In experiments on AlP (F-43m), the thermal conductivity is 0.9 W/(cm K), or 90 W/(m K) (300 K). In experiments on AlP (cubic, F-43m), the thermal conductivity is 92 W/(m K). wurtzite AlP was studied in PET-MAD-S 1.6+D3(BJ) (machine-learned potential), where its orientation-averaged phonon thermal conductivity at 300 K equals 121.2 W/m·K, its κph(300 K) perpendicular to the c axis equals 122.5 W/m·K, its c-axis lattice thermal conductivity at 300 K equals 118.7 W/m·K and its average κL at 300 K (isotopically pure) equals 121.2 W/m·K.
Within PET-OMat-S (machine-learned potential), Al2AsSb (P-4m2, No. 115) (P = 2 GPa) is found to have an orientation-averaged phonon thermal conductivity at 300 K of 37.09 W/m·K, a κph(300 K) perpendicular to the c axis of 39.01 W/m·K, a c-axis lattice thermal conductivity at 300 K of 33.23 W/m·K and an average κL at 300 K (isotopically pure) of 37.68 W/m·K.
In experiments on unstrained AlAs (F-43m), the thermal conductivity is 84 W/(m K) (bulk, approximate value). In experiments on unstrained AlAs (sphalerite, F-43m), the thermal conductivity is 84 W/(m K) (300 K). zinc-blende AlAs (uniaxial strain ε = -1% along [111]) was studied in PET-OMat-S (machine-learned potential), where its orientation-averaged phonon thermal conductivity at 300 K equals 73.95 W/m·K, its κph(300 K) perpendicular to the c axis equals 73.98 W/m·K, its c-axis lattice thermal conductivity at 300 K equals 73.89 W/m·K and its average κL at 300 K (isotopically pure) equals 73.95 W/m·K.
AlBP2 (P-4m2, No. 115) was studied in PET-OMAD-S (machine-learned potential), where its orientation-averaged phonon thermal conductivity at 300 K equals 96.37 W/m·K, its κph(300 K) perpendicular to the c axis equals 103.4 W/m·K, its c-axis lattice thermal conductivity at 300 K equals 82.24 W/m·K and its average κL at 300 K (isotopically pure) equals 97.78 W/m·K.
Within PET-OMAD-S (machine-learned potential), InAlN2 (R3m, No. 160) ((0001) plane strained biaxially by +0.8%) is found to have an orientation-averaged phonon thermal conductivity at 300 K of 67.35 W/m·K, a κph(300 K) perpendicular to the c axis of 72.11 W/m·K, a c-axis lattice thermal conductivity at 300 K of 57.85 W/m·K and an average κL at 300 K (isotopically pure) of 68.00 W/m·K.
PbAs2O6 (P-31m, No. 162) was studied in PBEsol (remark: doubtful), where its orientation-averaged phonon thermal conductivity at 300 K equals 7.662 W/m·K, its κph(300 K) perpendicular to the c axis equals 9.798 W/m·K, its c-axis lattice thermal conductivity at 300 K equals 3.388 W/m·K and its average κL at 300 K (isotopically pure) equals 7.677 W/m·K.
In experiments on ZnSe (F-43m), the thermal conductivity is 18 W/(m K) (cubic, single crystal). Within PET-OMAD-S (machine-learned potential), zinc-blende ZnSe (F-43m, No. 216) is found to have an orientation-averaged phonon thermal conductivity at 300 K of 18.40 W/m·K and an average κL at 300 K (isotopically pure) of 19.31 W/m·K.
Within PET-OMAD-S (machine-learned potential), ZrPdSi (F-43m, No. 216) is found to have an orientation-averaged phonon thermal conductivity at 300 K of 26.96 W/m·K and an average κL at 300 K (isotopically pure) of 28.11 W/m·K.
Experiment gives BP (F-43m) a thermal conductivity of 350 W/(m K) (300 K). Experiment gives BP (cubic, F-43m) a thermal conductivity of 500 W/(m K) (298 K). Within PET-MAD-S 1.6+D3(BJ) (machine-learned potential), wurtzite BP is found to have an orientation-averaged phonon thermal conductivity at 300 K of 446.6 W/m·K, a κph(300 K) perpendicular to the c axis of 462.2 W/m·K, a c-axis lattice thermal conductivity at 300 K of 415.3 W/m·K and an average κL at 300 K (isotopically pure) of 481.6 W/m·K.
Sc2InN3 (Immm) was studied in PET-MAD-S 1.6 (machine-learned potential), where its orientation-averaged phonon thermal conductivity at 300 K equals 14.70 W/m·K and its average κL at 300 K (isotopically pure) equals 14.72 W/m·K.
Within PET-OMAD-S+D3(BJ) (machine-learned potential), GeSiC2 (R3m, No. 160) ((0001) plane strained biaxially by +3%) is found to have an orientation-averaged phonon thermal conductivity at 300 K of 138.7 W/m·K, a κph(300 K) perpendicular to the c axis of 157.8 W/m·K, a c-axis lattice thermal conductivity at 300 K of 100.6 W/m·K and an average κL at 300 K (isotopically pure) of 179.9 W/m·K.
Within PBEsol, α-Li2O (remark: doubtful) is found to have an orientation-averaged phonon thermal conductivity at 300 K of 21.25 W/m·K and an average κL at 300 K (isotopically pure) of 21.97 W/m·K.
When CdS (greenockite, P63mc) is measured, the thermal conductivity is 14 W/(m K) (in the basal plane). When CdS (hexagonal, P63mc) is measured, the thermal conductivity is 15.9 W/(m K) (single crystal, 298 K). When CdS (phase not stated) is measured, the thermal conductivity is 20 W/(m K) (along c, 300 K, lattice part). CdS (P63mc, No. 186) was studied in PET-OMat-S+D3(BJ) (machine-learned potential), where its orientation-averaged phonon thermal conductivity at 300 K equals 9.868 W/m·K, its κph(300 K) perpendicular to the c axis equals 10.02 W/m·K, its c-axis lattice thermal conductivity at 300 K equals 9.566 W/m·K and its average κL at 300 K (isotopically pure) equals 10.35 W/m·K.
Experiment gives C (diamond, Fd-3m) at ambient pressure a thermal conductivity of 1950 W/(m K) (300 K). diamond (C) (P = 10 GPa) was studied in PET-OMAD-S (machine-learned potential), where its orientation-averaged phonon thermal conductivity at 300 K equals 2194 W/m·K and its average κL at 300 K (isotopically pure) equals 2888 W/m·K.
AlBNP (P3m1, No. 156) ((0001) plane strained biaxially by +1.6%) was studied in PET-MAD-S 1.6 (machine-learned potential), where its orientation-averaged phonon thermal conductivity at 300 K equals 157.4 W/m·K, its κph(300 K) perpendicular to the c axis equals 179.5 W/m·K, its c-axis lattice thermal conductivity at 300 K equals 113.2 W/m·K and its average κL at 300 K (isotopically pure) equals 161.0 W/m·K.
Within PET-OMat-S (machine-learned potential), delafossite ScCuO2 (R-3m) is found to have an orientation-averaged phonon thermal conductivity at 300 K of 22.59 W/m·K, a κph(300 K) perpendicular to the c axis of 16.44 W/m·K, a c-axis lattice thermal conductivity at 300 K of 34.89 W/m·K and an average κL at 300 K (isotopically pure) of 23.23 W/m·K.